DFT results

Within optB86b-vdW, orthorhombic InAsSe in No. 62 is found to have a formation energy of -0.3 eV/atom.
Within DFT (r2SCAN), orthorhombic Y₃CoO₆ in No. 36 is found to have a formation energy of -3.2 eV/atom.
Within r2SCAN+rVV10, Na5Nd4Si4O16F in I-4 is found to have a formation energy of -3.2 eV/atom.
Within DFT (r2SCAN), tetragonal Mg₂GeSiN₄ in No. 82 is found to have a formation energy of -1.0 eV/atom.
Within DFT (r2SCAN), monoclinic CuBSeS in No. 9 is found to have a formation energy of -0.3 eV/atom.
Hg12Ga in Im-3 was studied in DFT (r2SCAN), where its formation energy equals 0.0 eV/atom.
Ba2TiO4 in P21/c was studied in DFT (r2SCAN), where its formation energy equals -3.3 eV/atom. Measurements on it find a formation enthalpy of -2243 kJ/mol.
Within r2SCAN+rVV10, cubic GdZnGa₃ in No. 221 is found to have a formation energy of -0.4 eV/atom.
Within DFT (r2SCAN), tetragonal CaRh₂Si₂ in No. 139 is found to have a formation energy of -1.0 eV/atom.
Within r2SCAN+rVV10, tetragonal Ag₂HgSnTe₄ in No. 82 is found to have a formation energy of -0.1 eV/atom.
Within DFT (r2SCAN), hexagonal TaFeB in No. 189 is found to have a formation energy of -0.6 eV/atom.
tetragonal Li₈SrAl₄ in No. 139 was studied in DFT (r2SCAN), where its formation energy equals -0.1 eV/atom.